Calculated properties

wurtzite MgSe [P63mc], +3.6% biaxial strain in the (11-20) plane, other dimensions held by DD-r²SCANH => calculated smallest direct gap 4.096 eV; vs experimental value: unstrained MgSe (zinc blende, F-43m): band gap = 4.05 eV (300 K)
ordered InAsS$_{0.5}$Te$_{2.5}$ [R3m], at the lattice parameters of Bi$_{2}$As$_{2}$STe$_{5}$ by HSE06 => calculated smallest direct gap 0.883 eV
Cu$_{2}$MgSiSeTe$_{3}$ [Cm], +0.75% equibiaxial strain in (001) by r²SCAN+D4 => calculated smallest direct gap 1.069 eV
ordered CaSe$_{0.25}$Te$_{0.75}$ [Cmmm] by HSE12s => calculated smallest direct gap 2.337 eV
AlInZnSeTe$_{3}$ [P1] by vdW-DF2 => calculated smallest direct gap 0.767 eV
GaCsSbH [P3m1] by TASK => calculated smallest direct gap 1.399 eV
Mg2PN3 [Cmc21], +1% biaxial strain in the (100) plane by mBJ => calculated smallest direct gap 5.948 eV
CsRbAuSb [P21/m], on the lattice of CsRbAgSb by B3LYP => calculated smallest direct gap 1.980 eV
MgKAsCl$_{6}$ [P312] by B3PW91 => calculated smallest direct gap 4.917 eV
ordered AlAs$_{0.25}$Sb$_{0.75}$ [P-4m2], uniaxial strain ε = +2% along [100] by TPSS => calculated smallest direct gap 0.916 eV
indium niobate (InNbO$_{4}$) [Pnc2], -1.2% equibiaxial strain in (001) by r²SCAN+D3(BJ) => calculated smallest direct gap 3.969 eV
ordered Sn$_{0.5}$Si$_{0.5}$HfO$_{4}$ [P2/m] by HSE06 => calculated smallest direct gap 4.053 eV
copper(I) tetracyanoborate (CuBC$_{4}$N$_{4}$) [P-43m] by LDA => calculated smallest direct gap 3.472 eV
SbOF [Pna21] by evGW0@PBEsol => calculated smallest direct gap 5.781 eV
GaIn$_{2}$N$_{3}$ [P-3m1] by DD-r²SCANH => calculated smallest direct gap 1.692 eV
copper aluminum diselenide (CuAlSe$_{2}$) [P-4m2], at the lattice parameters of CuAlS$_{2}$ by r2SCAN => calculated smallest direct gap 2.035 eV; vs experimental value: unstrained CuAlSe2 (chalcopyrite, I-42d): band gap = 2.67 eV
α-molybdenum trioxide [Pnma], at the lattice parameters of TeO$_{3}$ by HSE12s+SOC => calculated smallest direct gap 1.921 eV; vs experimental value: MoO3 (orthorhombic alpha-MoO3, Pnma): smallest direct gap = 3.2 eV (nanostructure, diffuse reflectance spectroscopy)
MoLaN$_{3}$ [Pmc2$_{1}$], uniaxial strain ε = +1.6% along [010] by HSE06 => calculated smallest direct gap 2.335 eV
BiTaNa$_{2}$O$_{6}$ [R3], +0.8% equibiaxial strain in (0001) by TASK => calculated smallest direct gap 2.216 eV
Mg3BN3 [P4/mmm] by OFR2 => calculated smallest direct gap 0.515 eV
rubidium dichloroiodide (RbICl$_{2}$) [R-3m] by HSE06 => calculated smallest direct gap 3.699 eV, hole mass (harmonic mean over directions) 1.437 m_e
CsFrAt$_{2}$ [P4/mmm], -0.8% equibiaxial strain in (001) by HLE17 => calculated smallest direct gap 4.030 eV
Zn$_{4}$Mg$_{2}$Se$_{4}$STe [P1] by HSE06 => calculated smallest direct gap 2.782 eV
ordered Cd$_{0.75}$Zn$_{0.25}$Te$_{0.75}$S$_{0.25}$ [Pmm2], uniaxial strain ε = +1% along [001] by r2SCAN => calculated smallest direct gap 0.848 eV
Mg5S3Te2 [I-4m2] by r²SCANh => calculated smallest direct gap 3.153 eV
rhombohedral germanium telluride, under an applied pressure of 1.5 GPa by TPSS => calculated smallest direct gap 0.549 eV
LuInW2O8 [P-3m1], on the lattice of ScInW2O8 by HSE06 => calculated smallest direct gap 4.926 eV
ZnPb$_{5}$MgTe$_{7}$ [R3m] by HSEsol => calculated smallest direct gap 1.393 eV
In2Al3As5 [I-4m2], at 1 GPa by HSE06 => calculated smallest direct gap 1.771 eV
AuRbCsCl [F-43m] by r²SCAN0 => calculated smallest direct gap 4.946 eV
ordered Ga$_{0.75}$Al$_{0.25}$N [P-43m], uniaxial strain ∥ [001]: +1.6%, transverse dimensions constant by DD-RSH-CAM => calculated smallest direct gap 3.912 eV; vs experimental value: Ga0.75Al0.25N (alloy, P63mc): band gap = 3.95 eV (film, 106 nm, 300 K, spectroscopic ellipsometry)
ordered Mg$_{0.25}$Hg$_{0.25}$Zn$_{0.5}$Te [R3m] by r2SCAN => calculated smallest direct gap 0.878 eV